DFT results

Q: What does TPSS give for rhombohedral HfTaO₄ (hafnium tantalum oxide) (space group R3̄m, #166)?
A: The density of states within about 0.2 eV of the Fermi level is 0.881 states/eV per atom.

Task: estimate the SevenNet-l3i5 (machine-learned potential) result for ZnSiPAs (space group R3m).
Answer: volume 20.9 Å³ per atom

Task: estimate the DFT-PBE result for tetragonal RuNiGe₂ (ruthenium nickel germanide) (space group P4/mmm, #123) (+1.8% [110]/[001] shear strain).
Answer: density of states within about 0.2 eV of the Fermi level 0.547 states/eV per atom, mean Fermi velocity 4.010 10⁵ m/s, energy relative to the unstrained cell 0.366 meV/atom and shear stress 0.520 GPa

Task: estimate the DFT-PBEsol result for Mo2Si5C7 (space group R3m) (at 2 GPa).
Answer: change in volume -0.874 %

Task: estimate the revPBE result for monoclinic MoCrSi₂ (molybdenum chromium silicide) (space group P2₁, #4) ((001) biaxial strain, ε = -1.6%).
Answer: calculated band gap 0.00 eV

Task: estimate the PET-MAD-S 1.6 (machine-learned potential) result for tetragonal ordered Mg₀.₅Zn₀.₅Te (space group P4̄m2, #115) ((001) biaxial strain, ε = +1%).
Answer: energy relative to the unstrained cell 0.938 meV/atom and mean in-plane stress, positive in tension 0.469 GPa

Task: estimate the DFT-PBE result for tetragonal Cu₂Cd₂N (copper cadmium nitride) (space group P4/mmm, #123).
Answer: volume 16.2 Å³ per atom

Q: What does DFT-PBEsol give for monoclinic BaCaMg₄As₄ (barium calcium magnesium arsenide) (space group P2/m, #10) ((001) biaxial strain, ε = -1.6%)?
A: The lowest optical phonon at the zone centre (negative if imaginary) is 88.37 cm⁻¹.

Q: What does PBE+D3(BJ) give for trigonal Se (space group P3₁21, #152)?
A: The lattice constant a is 4.060 Å, the lattice constant c is 5.136 Å, the density is 5.367 g/cm³, the mean distance to the nearest neighbour is 2.445 Å, the shortest distance from Se to its first shell of neighbours is 2.445 Å and the longest distance from Se to its first shell of neighbours is 2.445 Å.
Experimentally, Se (P3121) has a = 4.366, c = 4.959 Å (hexagonal, 298 K) and a density of 4.82 g/cm³ (298 K).

Task: estimate the DFT-PBE result for trigonal Ga₅AlAs₆ (gallium aluminum arsenide) (space group P3m1, #156) (uniaxially strained by -0.8% along [11̄00]).
Answer: lattice constant a 4.054 Å, lattice constant c 19.97 Å, density 4.796 g/cm³, mean distance to the nearest neighbour 2.486 Å, shortest distance from Al to its first shell of neighbours 2.479 Å and longest distance from Al to its first shell of neighbours 2.485 Å

Q: What does rev-vdW-DF2 give for a two-dimensional crystal of GeSb₂Se₄ (under an in-plane biaxial strain of -1.5%)?
A: The mean distance to the nearest neighbour is 2.771 Å, the height between the outermost atoms is 10.70 Å, the shortest distance from Sb to its first shell of neighbours is 2.783 Å and the longest distance from Sb to its first shell of neighbours is 2.989 Å.

Q: What does PET-OMat-S+D3(BJ) (machine-learned potential) give for ScInN2 (space group P4/mmm) (+1.5% uniaxial strain along [001], other dimensions held)?
A: The energy relative to the unstrained cell is 2.346 meV/atom and the uniaxial stress, positive in tension is 4.096 GPa.

Task: estimate the r2SCAN+D3(BJ) result for moschelite (HgI) (space group I4/mmm) (+1.5% uniaxial strain along [100]).
Answer: volume 35.9 Å³ per atom
Experimentally, unstrained HgI (I4/mmm) has a volume of 34.92 Å³/atom (150 K, diffraction).

Task: estimate the DFT-PBE result for Co4NiSi10 (space group C2/m).
Answer: formation energy -0.47 eV per atom

Q: What does PET-OMAD-S+D3(BJ) (machine-learned potential) give for orthorhombic AlClO (space group Pmmn, #59)?
A: The volume is 14.3 Å³ per atom.
Experimentally, AlClO (Pmmn) has a volume of 16.71 Å³/atom (diffraction).

Task: estimate the DFT-r2SCAN result for monoclinic TaNbVN₃ (tantalum niobium vanadium nitride) (space group Pm, #6).
Answer: density of states within about 0.4 eV of the Fermi level 0.112 states/eV per atom

Task: estimate the DFT-r2SCAN result for trigonal VSnHfSe₆ (vanadium tin hafnium selenide) (space group P3m1, #156).
Answer: density of states within about 0.2 eV of the Fermi level 0.290 states/eV per atom, spin polarisation near the Fermi level 72.93 % and largest spin moment on one atom 1.488 μB

Q: What does rigid-ion Morse (force field) give for monoclinic ordered Ge₀.₅Si₀.₅O₂ (space group C2, #5)?
A: The volume is 17.6 Å³ per atom.

Task: estimate the DFT-PBEsol result for cubic Y-Ni compound YNi₃ (space group Pm3̄m, #221).
Answer: calculated band gap 0.00 eV

Q: What does HSE06@PBE give for K5NaSe3 (space group P-62m) (at 6 GPa)?
A: The calculated band gap is 1.98 eV.

Task: estimate the mBJ result for HfZr2TiO8 (space group C222).
Answer: calculated band gap 3.95 eV

Task: estimate the DFT-r2SCAN result for monoclinic MgCd₃ZnTe₅ (magnesium cadmium zinc telluride) (space group Cm, #8) ((001) biaxial strain, ε = +2%).
Answer: volume 34.1 Å³ per atom

Q: What does RPBE+U give for rhombohedral MgS (magnesium sulfide) (space group R3m, #160)?
A: The calculated smallest direct gap is 3.586 eV.

Task: estimate the PET-OMat-S (machine-learned potential) result for CdZnC2S6 (space group R-3) (remark: without LO-TO splitting).
Answer: highest zone-center phonon frequency 865 cm⁻¹

Task: estimate the PBE0 result for NaCl-type SeSr (uniaxially strained by -2.4% along [001]).
Answer: calculated band gap 4.04 eV
As measured, unstrained SeSr (NaCl type, Fm-3m) has a band gap of 3.81 eV (single crystal, 2 K, indirect, X conduction band to Gamma valence band).

Q: What does GFN1-xTB (tight binding) give for tetragonal GeN₈Si₄Zr (space group I4̄, #82) (remark: without LO-TO splitting)?
A: The highest zone-center phonon frequency is 848 cm⁻¹.

Task: estimate the DFT (LDA) result for tetragonal HgMgSeTe (space group P4/mmm, #123) (remark: doubtful; without LO-TO splitting).
Answer: highest zone-center phonon frequency 226 cm⁻¹

Q: What does DFT (LDA) give for rhombohedral GaInNSb (space group R3m, #160) (remark: doubtful)?
A: The mean Fermi velocity is 11.11 10⁵ m/s.

Task: estimate the DFT-PBE result for Hg2SeTe (space group P-4m2) (-3% uniaxial strain along [001]).
Answer: mean transverse strain 1.253 %

Q: What does DFT-PBEsol give for monoclinic GeN₂OSi (space group Cc, #9) ((010) biaxial strain, ε = +3%)?
A: The calculated band gap is 3.27 eV.

Task: estimate the DFT-PBEsol result for L10 CuNi (space group P4/mmm, #123).
Answer: lattice constant a 2.468 Å, lattice constant c 3.544 Å, density 9.403 g/cm³, mean distance to the nearest neighbour 2.468 Å and shortest distance from Ni to another atom 2.468 Å

Task: estimate the optB86b-vdW result for monoclinic ordered In₀.₇₅Ga₀.₂₅As (space group Cm, #8).
Answer: volume 27.5 Å³ per atom